HSE06+D3(BJ) predicts that HfSnS3Se in Pm (same cell size and shape as TiSnS3Se) has a computed lowest direct band-gap energy E_dir of 1.587 eV.

HSE06+D3(BJ) predicts that PoTeSe4 in P2/m (+1.8% shear strain between [100] and [010]) has a computed lowest direct band-gap energy E_dir of 0.630 eV.

HSE06 gives anatase TiO2 in I41/amd (+1.5% uniaxial strain along [110], other dimensions held) a computed lowest direct band-gap energy E_dir of 3.907 eV. In experiments on unstrained TiO2 (anatase, I41/amd), the smallest direct gap is 3.98 eV (experiment quoted from earlier work).

HSE06 gives Mg2Zn3Se4Te in R3m (-3.6% [1-100] uniaxial strain) a computed lowest direct band-gap energy E_dir of 1.319 eV, an energy relative to the unstrained structure of 6.475 meV per atom and a tension-positive uniaxial stress of -2.181 GPa.

PBE0 predicts that cubic cadmium(II) selenide in F-43m ((110)-plane biaxial strain: +1%) has a computed lowest direct band-gap energy E_dir of 1.801 eV. In the lab, unstrained CdSe (zincblende, F-43m) shows a band gap of 1.7 eV (300 K).

B1WC gives thortveitite-type scandium pyrosilicate (+1% strain along [001], no Poisson relaxation) a computed lowest direct band-gap energy E_dir of 6.254 eV.

PBEsol predicts that CdZn2Se3 in Imm2 has a computed lowest direct band-gap energy E_dir of 0.873 eV.

HSE06 gives Cd6SeTe5 in P-4m2 a computed lowest direct band-gap energy E_dir of 1.529 eV and a hole effective mass (harmonic mean over directions) of 0.230 mₑ.

vdW-DF-cx predicts that Al6GaP3As4 in R3m has a computed lowest direct band-gap energy E_dir of 1.593 eV.

DD-r2SCANH predicts that BaHSCl in P63mc has a computed lowest direct band-gap energy E_dir of 6.371 eV.

HSE06 gives CaCdZnTe2Se in C2 a computed lowest direct band-gap energy E_dir of 2.054 eV.

HSE06 gives RbBrF2 in R-3m ((0001)-plane biaxial strain: -0.75%) a computed lowest direct band-gap energy E_dir of 4.664 eV, an energy relative to the unstrained structure of 0.160 meV per atom and an avg. in-plane stress (+ = tension) of -0.127 GPa.